DFT results

Calculations on BaSrMg4Ag6 (#191) with HISS yield a density of states within about 0.4 eV of the Fermi level of 0.390 states/eV per atom.
Calculations on Zn3InAlSe6 (R3) with DFT (PBEsol) (remark: doubtful) yield a mean electronic relative permittivity of 7.268 and a long-wavelength refractive index (mean over directions) of 2.696.
Calculations on Sc4La3BiO12 (#1) (+2% (001) biaxial strain) with DFT (PBEsol) yield a computed band gap of 3.36 eV.
With PET-OMat-S (machine-learned potential), we obtain for Pd2In3 (P-3m1) (-2.4% biaxial strain in the (0001) plane, other dimensions held) an energy relative to the unstrained cell of 14.77 meV/atom and a mean in-plane stress, positive in tension of -5.086 GPa.
With WC, we obtain for Al2O3 (#160) ((0001) plane strained biaxially by +3%, remaining dimensions unchanged) an energy relative to the unstrained cell of 28.46 meV/atom and a mean in-plane stress, positive in tension of 15.54 GPa.
Calculations on ZrSiO4 (#141) (+3% (110) biaxial strain) with rigid-ion Morse (force field) yield a volume of 11.2 Å³/atom. Experiment gives unstrained ZrSiO4 (I41/amd) a volume of 10.94 Å³/atom (diffraction).
Calculations on MnPd2Pt (P4/mmm) with revTPSS yield a magnetic moment of 1.10 μB/atom.
With Stillinger-Weber (force field), we obtain for Hg4ZnSTe4 (Cm) a bulk modulus of 48 GPa.
Calculations on Bi4SSe5 (#12) with HLE17 yield a computed smallest direct gap of 0.691 eV.
With DFT (PBEsol), we obtain for Cd2SeTe (#129) a density of states within about 0.2 eV of the Fermi level of 0.332 states/eV per atom.
Calculations on Sc6RhP2 (#189) with LDA (VWN) yield a density of states within about 0.2 eV of the Fermi level of 1.384 states/eV per atom.
With HSE06 hybrid DFT, we obtain for ScPt2Si2 (#12) a formation energy of -1.08 eV/atom.
Calculations on Hf3In (Pm-3n) (at 6 GPa) with HSE06 hybrid DFT yield a lowest optical phonon at the zone centre (negative if imaginary) of 84.02 cm⁻¹.
Calculations on Ti2Al5 (#12) with DFT (PBEsol) yield a resistivity at 300 K of 35.6 μΩ cm.
With HSE06 hybrid DFT, we obtain for Cu2CdSnS2TeSe (#1) a volume of 24.4 Å³/atom.
Calculations on AgCuPS4 (#82) (-1.5% (001) biaxial strain) with DFT (PBEsol) yield a lowest optical phonon at the zone centre (negative if imaginary) of 53.98 cm⁻¹.
Calculations on MgSc2SeSTe2 (#1) with DFT-LDA yield an electron effective mass of 1.34 m_e.
Calculations on SrCaMn4P4 (#65) with HSE06 hybrid DFT (remark: doubtful) yield a formation energy of -0.72 eV/atom.
Calculations on La4Pt4Sb3As (#44) with MACE-MPA-0 (machine-learned potential) yield a volume of 25.3 Å³/atom.
With HSE06 hybrid DFT, we obtain for Sc3Zr (#139) a volume of 24.4 Å³/atom.
Calculations on GaAl3As3Sb (#156) with GFN1-xTB (tight binding) (remark: without LO-TO splitting) yield a highest zone-center phonon of 394 cm-1.
With PET-MAD-S 1.6 (machine-learned potential), we obtain for Ga5P4Sb (#160) (at 1.5 GPa) a lowest optical phonon at the zone centre (negative if imaginary) of 44.01 cm⁻¹.
With DD-PBE0, we obtain for Mg2CdTeO6 (#146) a computed band gap of 4.72 eV.
With DFT (PBEsol), we obtain for MgY2Sc (#123) (remark: doubtful: it relaxed to a cell whose proportions differ from the given one's by over 8%) a lowest optical phonon at the zone centre (negative if imaginary) of 87.67 cm⁻¹.
Calculations on LiAuTe (#216) with DFT-LDA yield a Poisson's ratio (Hill average) of 0.360, a longitudinal speed of sound in a polycrystal of 3.339 km/s, a transverse speed of sound in a polycrystal of 1.562 km/s and an elastic Debye temperature of 189.2 K.
Calculations on WVSi2 (#187) with r2SCAN meta-GGA yield a resistivity times mean free path, ρλ (in the basal plane) of 12.48 10⁻¹⁶ Ω m² and a resistivity times mean free path, ρλ (along c) of 12.11 10⁻¹⁶ Ω m².
With HSE06 hybrid DFT, we obtain for L12 MnPt3 (#221) (+2% (111) biaxial strain) a computed band gap of 0.00 eV.
With r2SCAN+SOC, we obtain for AgAu2Al (#8) (at the lattice parameters of MgAu2Al) a density of states within about 0.2 eV of the Fermi level of 0.293 states/eV per atom and a mean Fermi velocity of 9.975 10⁵ m/s.
With PET-MAD-S 1.6 (machine-learned potential), we obtain for Al3As2Sb (#156) (-1% (0001) biaxial strain) a mean lattice thermal conductivity at 300 K of 37.63 W/(m K), a lattice thermal conductivity across the c axis at 300 K of 42.57 W/(m K), a lattice thermal conductivity along the c axis at 300 K of 27.75 W/(m K) and a mean lattice thermal conductivity at 300 K with a single isotope of each element of 38.09 W/(m K).
Calculations on LaRu2Si2N (I4/mmm) (-3% uniaxial strain along [110]) with r2SCAN meta-GGA yield a density of states within about 0.2 eV of the Fermi level of 0.289 states/eV per atom, an energy relative to the unstrained cell of 9.295 meV/atom and a uniaxial stress, positive in tension of -6.317 GPa.
With HSE06 hybrid DFT, we obtain for Nb2RuCu (#225) a formation energy of 0.01 eV/atom.
Calculations on C2GeSi5 (#156) with r2SCAN meta-GGA yield a formation energy of 0.29 eV/atom.